Simulation summary

Al2 Ga1 In1 P4 (No. 6), Pm ordering, 46% unlike pairs by DFT (PBEsol) => a 6.445 Å, cell length b 3.917 Å, c 6.813 Å, mass density 3.499 g/cm³, avg. NN distance r$_{NN}$ 2.378 Å
Lu2Si2O7 (C2/m), +1% biaxial strain in the (001) plane by DFT (PBE) => a 6.831 Å, cell length b 8.958 Å, c 4.715 Å, mass density 6.110 g/cm³, avg. NN distance r$_{NN}$ 1.748 Å, minimum first-shell coordination distance d$_{min}$ of Si 1.643 Å; vs lab value: Lu2Si2O7 (C2/m): a = 6.762, b = 8.835, c = 4.711 Å (293 K, X-ray diffraction, on the paper's own axes); unstrained Lu2Si2O7 (thortveitite type, monoclinic, C2/m): density 6.23 g/cm³
STO (Amm2) by DFT (PBE) => a 3.930 Å, cell length b 5.592 Å, c 5.612 Å, mass density 4.941 g/cm³, avg. NN distance r$_{NN}$ 2.062 Å, minimum first-shell coordination distance d$_{min}$ of Sr 2.683 Å; vs lab value: SrTiO3 (Pm-3m): density 5.13 g/cm³ (specific gravity)
HfN (P63mc) by DFT (PBEsol) => a 3.466 Å, c 5.588 Å, mass density 11.00 g/cm³, avg. NN distance r$_{NN}$ 2.109 Å; vs lab value: HfN (Fm-3m): density 14 g/cm³ (theoretical density)
CdTiH$_{3}$F$_{3}$ (Pmmm), -2.4% uniaxial strain along [010] by DFT (PBEsol) => a 3.648 Å, cell length b 3.728 Å, c 8.637 Å, mass density 3.114 g/cm³, avg. NN distance r$_{NN}$ 1.835 Å, minimum first-shell coordination distance d$_{min}$ of Cd 1.824 Å
FePtPdNi (Cmmm) by DFT (PBE) => a 7.500 Å, cell length b 10.82 Å, c 2.700 Å, mass density 12.61 g/cm³, avg. NN distance r$_{NN}$ 2.602 Å
WTiO$_{4}$ (I$\bar{4}$m2) by DFT (PBE) => a 3.936 Å, c 8.717 Å, mass density 7.272 g/cm³, avg. NN distance r$_{NN}$ 1.970 Å, minimum first-shell coordination distance d$_{min}$ of W 1.969 Å, longest W bond length in the first coordination shell 2.061 Å
SbFeO$_{3}$ (R3c) by DFT (PBEsol) => a 5.559 Å, c 13.83 Å, mass density 6.075 g/cm³, avg. NN distance r$_{NN}$ 1.954 Å, minimum first-shell coordination distance d$_{min}$ of O 1.920 Å, longest O bond length in the first coordination shell 2.144 Å
Au$_{2}$NiAg (F$\bar{4}$3m), at 10 GPa by DFT (PBE) => a 6.252 Å, mass density 15.23 g/cm³, avg. NN distance r$_{NN}$ 2.707 Å, average distance from the Au site to its 8 nearest neighbors 2.707 Å
VPt$_{2}$Si$_{3}$ (Pmc2$_{1}$), -1.2% biaxial strain in the (001) plane by DFT (r2SCAN) => a 3.433 Å, cell length b 8.985 Å, c 5.470 Å, mass density 10.34 g/cm³, avg. NN distance r$_{NN}$ 2.423 Å, minimum first-shell coordination distance d$_{min}$ of Si 2.384 Å
Sc$_{2}$In (P6$_{3}$/mmc) by DFT (PBEsol) => a 4.992 Å, c 6.201 Å, mass density 5.081 g/cm³, avg. NN distance r$_{NN}$ 2.955 Å, minimum first-shell coordination distance d$_{min}$ of Sc 2.882 Å, longest Sc bond length in the first coordination shell 3.272 Å; vs lab value: a = 5.05, c = 6.3 Å (powder)
ordered GaSe$_{0.75}$S$_{0.25}$ (R3m), -0.8% biaxial strain in the (0001) plane by PBE+D3(BJ) => a 3.699 Å, c 47.33 Å, mass density 4.867 g/cm³, avg. NN distance r$_{NN}$ 2.430 Å, minimum first-shell coordination distance d$_{min}$ of Se 2.455 Å, longest Se bond length in the first coordination shell 2.456 Å
CoIrNi$_{2}$Si$_{8}$ (R$\bar{3}$m) by DFT (PBEsol) => a 3.839 Å, c 37.82 Å, mass density 6.121 g/cm³, avg. NN distance r$_{NN}$ 2.319 Å, minimum first-shell coordination distance d$_{min}$ of Ni 2.317 Å, longest Ni bond length in the first coordination shell 2.351 Å
CoNiSi4 (R-3m), +1% biaxial strain in the (0001) plane by DFT (PBEsol) => a 3.807 Å, c 18.37 Å, mass density 4.968 g/cm³, avg. NN distance r$_{NN}$ 2.296 Å, minimum first-shell coordination distance d$_{min}$ of Si 2.272 Å, longest Si bond length in the first coordination shell 2.692 Å
In$_{4}$Sn (C2/m), +1.5% biaxial strain in the (001) plane by DFT (PBE) => a 5.705 Å, cell length b 3.594 Å, c 13.55 Å, mass density 6.911 g/cm³, avg. NN distance r$_{NN}$ 3.294 Å, minimum first-shell coordination distance d$_{min}$ of In 3.291 Å
NbPI (P$\bar{6}$m2) by rev-vdW-DF2 => a 3.720 Å, c 12.64 Å, mass density 5.500 g/cm³, avg. NN distance r$_{NN}$ 2.654 Å, minimum first-shell coordination distance d$_{min}$ of I 2.887 Å, longest I bond length in the first coordination shell 2.887 Å